DFT results

gamma-Mg2SiO4 was studied in PBEsol (remark: without LO-TO splitting), where its ω_max(Γ) equals 810 cm⁻¹. In the lab, it shows a highest zone-centre phonon of 834 cm⁻¹ (Raman).
Within PET-OMat-S (machine-learned potential), a two-dimensional (2D) nanosheet of PtAsF (remark: without LO-TO splitting) is found to have an ω_max(Γ) of 316 cm⁻¹.
Within PET-MAD-S 1.6 (machine-learned potential), ordered Hg0.5Zn0.5Se0.5Te0.5 in P3m1, #156 (lattice fixed to that of CdZnSeTe) (remark: without LO-TO splitting) is found to have an ω_max(Γ) of 207 cm⁻¹.
Within GFN1-xTB (tight binding), 2H-WSe2 in P63/mmc (at 2 GPa) (remark: without LO-TO splitting) is found to have an ω_max(Γ) of 316 cm⁻¹. Experiment gives WSe2 (P63/mmc) at ambient pressure a highest zone-centre phonon of 310 cm⁻¹ (resonant Raman scattering).
Within PET-MAD-S 1.6+D3(BJ) (machine-learned potential), LiInF4 in R-3m, #166 (remark: without LO-TO splitting) is found to have an ω_max(Γ) of 513 cm⁻¹.
Within MACE-MPA-0 (machine-learned potential), Mn2ZrGeO6 in R3, #146 (remark: without LO-TO splitting) is found to have an ω_max(Γ) of 682 cm⁻¹.
Within PBE+D3(BJ), berndtite (SnS2) in P-3m1, #164 (uniaxial strain ε = +0.5% along [1-100]) (remark: without LO-TO splitting) is found to have an ω_max(Γ) of 333 cm⁻¹. In the lab, unstrained SnS2 (P-3m1) shows a highest zone-centre phonon of 339 cm⁻¹ (single crystal, room-temperature far-infrared reflectivity).
NaCsGeF6 in F-43m, #216 (lattice fixed to that of NaTlGeF6) was studied in PET-MAD-S 1.6 (machine-learned potential) (remark: without LO-TO splitting), where its ω_max(Γ) equals 602 cm⁻¹.
ordered Ge0.25Si0.75 in R3m, #160 (-1% equibiaxial strain in (0001)) was studied in PET-OMat-S (machine-learned potential) (remark: without LO-TO splitting), where its ω_max(Γ) equals 495 cm⁻¹. As measured, Ge0.25Si0.75 (diamond-type random alloy, Fd-3m) has a highest zone-centre phonon of 502 cm⁻¹ (film, 300 K, Raman scattering).
Within PBE, MgAl2O4 in Imma, #74 ((010) biaxial strain, ε_∥ = +2.4%, ε_⊥ = 0) (remark: without LO-TO splitting) is found to have an ω_max(Γ) of 697 cm⁻¹. In the lab, unstrained MgAl2O4 (cubic spinel, Fd-3m) shows a highest zone-centre phonon of 768 cm⁻¹ (single crystal, confocal Raman).
Within GFN1-xTB (tight binding), ScGa5N6 in Cm (remark: without LO-TO splitting) is found to have an ω_max(Γ) of 553 cm⁻¹.
Within PBEsol+D3(BJ), ordered MgS0.5Se0.5 in R-3m, #166 (remark: without LO-TO splitting) is found to have an ω_max(Γ) of 364 cm⁻¹.
Within PBE+D3(BJ), HfSnS2Se2 in P3m1, #156 ((0001) biaxial strain, ε_∥ = +3%, ε_⊥ = 0) (remark: without LO-TO splitting) is found to have an ω_max(Γ) of 307 cm⁻¹.
Within LDA, ZnHgSTe in R3m (on the lattice of CdHgSTe) (remark: without LO-TO splitting) is found to have an ω_max(Γ) of 270 cm⁻¹.
Within r2SCAN, In3AsSb2 in Imm2, #44 (remark: without LO-TO splitting) is found to have an ω_max(Γ) of 209 cm⁻¹.
Within PET-OMat-S (machine-learned potential), Sc2YGa2N5 in R3m, #160 (remark: without LO-TO splitting) is found to have an ω_max(Γ) of 653 cm⁻¹.
Within PET-OMAD-S (machine-learned potential), W3VGeSi7 in I4mm, #107 (remark: without LO-TO splitting) is found to have an ω_max(Γ) of 416 cm⁻¹.
alpha-HgI2 (+1.2% equibiaxial strain in (001)) was studied in PBE+D3(BJ) (remark: without LO-TO splitting), where its ω_max(Γ) equals 128 cm⁻¹. As measured, unstrained HgI2 (red, P42/nmc) has a highest zone-centre phonon of 144 cm⁻¹ (single crystal, B1g mode; some weaker modes not observed, Raman).
Fe2MnNiB4 in Pm, #6 was studied in MACE-MPA-0 (machine-learned potential) (remark: without LO-TO splitting), where its ω_max(Γ) equals 706 cm⁻¹.
Within rVV10, ordered Ta0.5Nb0.5S2 in P-6m2, #187 (+1.6% equibiaxial strain in (0001)) (remark: without LO-TO splitting) is found to have an ω_max(Γ) of 375 cm⁻¹.
Within PET-MAD-S 1.6 (machine-learned potential), Si in Ia-3 (remark: without LO-TO splitting) is found to have an ω_max(Γ) of 453 cm⁻¹. Measurements on Si (diamond, Fd-3m) find a highest zone-centre phonon of 520.2 cm⁻¹ (single crystal, 298 K, Raman scattering).
Within PBE+D3(BJ), ordered TiNI0.5Br0.5 in Pmm2, #25 (remark: without LO-TO splitting) is found to have an ω_max(Γ) of 627 cm⁻¹.
Within r2SCAN, IrSi in F-43m, #216 (external pressure of 12 GPa) (remark: without LO-TO splitting) is found to have an ω_max(Γ) of 465 cm⁻¹.
LuScO2Br2 in P4mm, #99 (-2.4% equibiaxial strain in (001)) was studied in PBE+D3(BJ) (remark: without LO-TO splitting), where its ω_max(Γ) equals 621 cm⁻¹.